Computed values

MACE-MPA-0 (machine-learned potential) run on Mn2SeTe (space group P-6m2) (remark: not the ground state) finished: elastic modulus C44 = 28.00 GPa, Voigt-Reuss-Hill Poisson ratio ν_VRH = 0.276, aggregate compressional wave velocity VP = 3.585 km/s, polycrystalline shear wave velocity = 1.996 km/s, Debye characteristic temperature from elastic data = 236.9 K
MACE-MPA-0 (machine-learned potential) run on wurtzite GaSb (space group P63mc) finished: elastic modulus C44 = 23.15 GPa, Voigt-Reuss-Hill Poisson ratio ν_VRH = 0.273, empirical Vickers hardness estimate = 4.003 GPa, aggregate compressional wave velocity VP = 3.986 km/s, polycrystalline shear wave velocity = 2.226 km/s, Debye characteristic temperature from elastic data = 238.2 K [expt.: GaSb (F-43m): longitudinal speed of sound 4.3 km/s, transverse speed of sound 2.52 km/s, Debye temperature 265 K; GaSb (sphalerite, F-43m): Poisson's ratio 0.3, Knoop hardness 4.48 GPa (varies by 0.27 GPa with indenter orientation)]
MACE-MPA-0 (machine-learned potential) run on Ta3PbS6 (space group P63/mcm) finished: elastic modulus C44 = 20.46 GPa, Voigt-Reuss-Hill Poisson ratio ν_VRH = 0.289, aggregate compressional wave velocity VP = 4.042 km/s, polycrystalline shear wave velocity = 2.200 km/s, Debye characteristic temperature from elastic data = 258.8 K
MACE-MPA-0 (machine-learned potential) run on zinc metasilicate (space group R32) finished: elastic modulus C44 = 78.94 GPa
SevenNet-0 (machine-learned potential) run on MoZrTiN3 (space group P3m1) finished: elastic modulus C44 = 97.85 GPa, Voigt-Reuss-Hill Poisson ratio ν_VRH = 0.391, aggregate compressional wave velocity VP = 6.677 km/s, polycrystalline shear wave velocity = 2.825 km/s, Debye characteristic temperature from elastic data = 432.8 K
r2SCAN run on Ni2ZnSi (space group Fm-3m) finished: elastic modulus C44 = 98.46 GPa, Voigt-Reuss-Hill Poisson ratio ν_VRH = 0.378
PBEsol run on Au (space group Fm-3m) finished: elastic modulus C44 = 35.15 GPa, Voigt-Reuss-Hill Poisson ratio ν_VRH = 0.435, aggregate compressional wave velocity VP = 3.277 km/s, polycrystalline shear wave velocity = 1.113 km/s, Debye characteristic temperature from elastic data = 146.6 K [expt.: C44 42.2 GPa (fcc), Poisson's ratio 0.423 (polycrystal, static optical interferometry), longitudinal speed of sound 3.24 km/s (polycrystal, 295 K), transverse speed of sound 1.2 km/s (polycrystal, 295 K), Debye temperature 170 K (approximate)]
LDA run on 6R-calcium digermanide finished: elastic modulus C44 = 44.73 GPa, Voigt-Reuss-Hill Poisson ratio ν_VRH = 0.229, aggregate compressional wave velocity VP = 4.829 km/s, polycrystalline shear wave velocity = 2.863 km/s, Debye characteristic temperature from elastic data = 335.6 K
SevenNet-0 (machine-learned potential) run on α-quartz SiO2 (space group P3221) finished: elastic modulus C44 = 54.64 GPa, Voigt-Reuss-Hill Poisson ratio ν_VRH = 0.058, aggregate compressional wave velocity VP = 6.088 km/s, polycrystalline shear wave velocity = 4.171 km/s, Debye characteristic temperature from elastic data = 569.9 K [expt.: C44 57.9 GPa (α-quartz, 298 K, constant electric field), Poisson's ratio 0.08 (quartz, isotropic mean value for mineral), longitudinal speed of sound 5970 m/s (quartz, mean over crystal orientations), transverse speed of sound 4.09 km/s (295 K, Voigt-Reuss-Hill average of measured elastic constants), Debye temperature 574 K (low quartz, from elastic constants, from averaged shear and compressional velocities)]
GFN1-xTB (tight binding) run on Ga3PAs2 (space group I-4m2) finished: elastic modulus C44 = 39.56 GPa, Voigt-Reuss-Hill Poisson ratio ν_VRH = 0.276, empirical Vickers hardness estimate = 4.812 GPa, aggregate compressional wave velocity VP = 4.731 km/s, polycrystalline shear wave velocity = 2.632 km/s, Debye characteristic temperature from elastic data = 304.8 K
MACE-MPA-0+D3(BJ) (machine-learned potential) run on ordered W0.5Mo0.5SSe (space group P-6m2) finished: elastic modulus C44 = 12.29 GPa
SevenNet-0 (machine-learned potential) run on ThSbS (space group P4/nmm) finished: elastic modulus C44 = 18.04 GPa, Voigt-Reuss-Hill Poisson ratio ν_VRH = 0.357, aggregate compressional wave velocity VP = 3.860 km/s, polycrystalline shear wave velocity = 1.820 km/s, Debye characteristic temperature from elastic data = 206.7 K
MACE-MPA-0 (machine-learned potential) run on AgCo (space group P-6m2) finished: elastic modulus C44 = 34.65 GPa
PET-OMat-S (machine-learned potential) run on CoPtAl2 (space group P4/mmm) finished: elastic modulus C44 = 99.56 GPa, Voigt-Reuss-Hill Poisson ratio ν_VRH = 0.383
PET-MAD-S 1.6 (machine-learned potential) run on GaAl2PAs2 (space group I-4m2) finished: elastic modulus C44 = 54.78 GPa
PBE run on titanium nitride, lattice fixed to that of HfN finished: elastic modulus C44 = 128.9 GPa, Voigt-Reuss-Hill Poisson ratio ν_VRH = 0.154, aggregate compressional wave velocity VP = 7.282 km/s, polycrystalline shear wave velocity = 4.657 km/s, Debye characteristic temperature from elastic data = 671.9 K [expt.: unstrained TiN (B1, Fm-3m): Debye temperature 636 K (calorimetric, computed per mole of metal atoms, not per mole of all atoms, low-temperature specific heat); unstrained TiN (cubic, Fm-3m): Poisson's ratio 0.19]
SevenNet-0 (machine-learned potential) run on Co6PtNi (space group P4/mmm) finished: elastic modulus C44 = 88.91 GPa, Voigt-Reuss-Hill Poisson ratio ν_VRH = 0.358, aggregate compressional wave velocity VP = 5.113 km/s, polycrystalline shear wave velocity = 2.405 km/s, Debye characteristic temperature from elastic data = 356.7 K
PET-OMat-S (machine-learned potential) run on CoAg2Al (space group P3m1) finished: elastic modulus C44 = 32.83 GPa, Voigt-Reuss-Hill Poisson ratio ν_VRH = 0.346, aggregate compressional wave velocity VP = 4.315 km/s, polycrystalline shear wave velocity = 2.095 km/s, Debye characteristic temperature from elastic data = 282.0 K
SevenNet-0+D3(BJ) (machine-learned potential) run on ordered AlIn0.5Ga0.5S3 (space group R3) finished: elastic modulus C44 = 29.41 GPa, Voigt-Reuss-Hill Poisson ratio ν_VRH = 0.331, aggregate compressional wave velocity VP = 5.845 km/s, polycrystalline shear wave velocity = 2.938 km/s, Debye characteristic temperature from elastic data = 372.4 K
PBE run on Fe3GaC (space group Pm-3m) finished: elastic modulus C44 = 67.52 GPa, maximum spin magnetic moment on a single atom = 1.071 μ_B, Voigt-Reuss-Hill Poisson ratio ν_VRH = 0.310, aggregate compressional wave velocity VP = 6.675 km/s, polycrystalline shear wave velocity = 3.502 km/s, Debye characteristic temperature from elastic data = 530.3 K
PBE run on cubic perovskite yttrium orthoaluminate finished: elastic modulus C44 = 146.0 GPa, Voigt-Reuss-Hill Poisson ratio ν_VRH = 0.221, aggregate compressional wave velocity VP = 8.480 km/s, polycrystalline shear wave velocity = 5.074 km/s, Debye characteristic temperature from elastic data = 769.8 K [expt.: YAlO3 (perovskite structure, Pnma): longitudinal speed of sound 8.12 km/s (polycrystal), transverse speed of sound 4.57 km/s (polycrystal)]
SevenNet-0 (machine-learned potential) run on Al6AsSb5 (space group P3m1) finished: elastic modulus C44 = 17.07 GPa, Voigt-Reuss-Hill Poisson ratio ν_VRH = 0.336, empirical Vickers hardness estimate = 2.878 GPa, aggregate compressional wave velocity VP = 4.373 km/s, polycrystalline shear wave velocity = 2.175 km/s, Debye characteristic temperature from elastic data = 236.4 K
SevenNet-l3i5 (machine-learned potential) run on CsKSnF6 (space group P3m1) finished: elastic modulus C44 = 2.23 GPa
PET-OMat-S (machine-learned potential) run on Sr2SbCl (space group P3m1) finished: elastic modulus C44 = 3.63 GPa, Voigt-Reuss-Hill Poisson ratio ν_VRH = 0.356, aggregate compressional wave velocity VP = 3.088 km/s, polycrystalline shear wave velocity = 1.459 km/s, Debye characteristic temperature from elastic data = 142.2 K